Simulation summary

When Ba5Nb4S15 (P63/mmc, hexagonal) is calculated with HSEsol, the theoretical E_gap is 0.51 eV.
We ran PBE on Gd2ZnS4 (P21, monoclinic) and found that its theoretical E_gap is 1.35 eV.
We ran HSE06 with spin-orbit coupling on LiPbIrF6 (P312, trigonal) and found that its theoretical E_gap is 3.21 eV.
When SrAg4As2 (R-3m, rhombohedral) is calculated with r2SCAN, the theoretical E_gap is 0.00 eV.
When LiBePO4 (Pc) is calculated with HSE06, the theoretical E_gap is 8.38 eV.
When ReB2-type tungsten diboride is calculated with r2SCAN, the theoretical E_gap is 0.00 eV.
When K2Na5O2I3 (I4/mmm) is calculated with HSE06, the theoretical E_gap is 3.35 eV.
Measurements on CuAlTe2 (I-42d) find a band gap of 2.06 eV (chalcopyrite, 300 K). We ran an optimally tuned hybrid with spin-orbit coupling on CuAlTe2 (copper aluminum telluride) (I-42d, tetragonal) and found that its theoretical E_gap is 2.26 eV.
When Pb2NiIrO6 (C2/m, monoclinic) is calculated with r2SCAN, the theoretical E_gap is 0.00 eV.
We ran HSE06 on LiPO3 (lithium metaphosphate) (C2/c, monoclinic) and found that its theoretical E_gap is 7.84 eV.
We ran HSE06 on edgarbaileyite (Hg6Si2O7) and found that its theoretical E_gap is 2.36 eV.
In experiments on LaSbOSe2 (P4/nmm), the band gap is 1.0 eV (powder, diffuse reflectance). We ran GW (G0W0@r²SCAN) on LaSbOSe2 (P2/c, monoclinic) (start: r²SCAN) and found that its theoretical E_gap is 1.24 eV.
We ran PBE on Sc4Ni5Ga3 (Pm, monoclinic) and found that its theoretical E_gap is 0.00 eV.
When Ni19O21 (C2/m) is calculated with r²SCAN+U, the theoretical E_gap is 0.00 eV.
When Ag5Hg2Cl9 (C2/m, monoclinic) is calculated with HSE06, the theoretical E_gap is 1.64 eV.
We ran HSE06 on VO (vanadium monoxide) (P63/mmc, hexagonal) and found that its theoretical E_gap is 2.19 eV.